Formula	Symmetry	Case	Functional	Remark	top zone-centre optical mode [1/cm]	experimental value
SiSe2 (silicon(IV) selenide)	#152	(0001) plane strained biaxially by +1%	DFT-PBEsol	without LO-TO splitting	428	unstrained SiSe2 (bulk chain structure of edge-sharing tetrahedra, Ibam): highest zone-centre phonon 515 cm⁻¹ (Raman)
tungsten molybdenum nitride (WMoN2)	#194	ε_biax = +1.5% in the (0001) plane, all other strains zero	PET-OMat-S (machine-learned potential)	without LO-TO splitting	561	-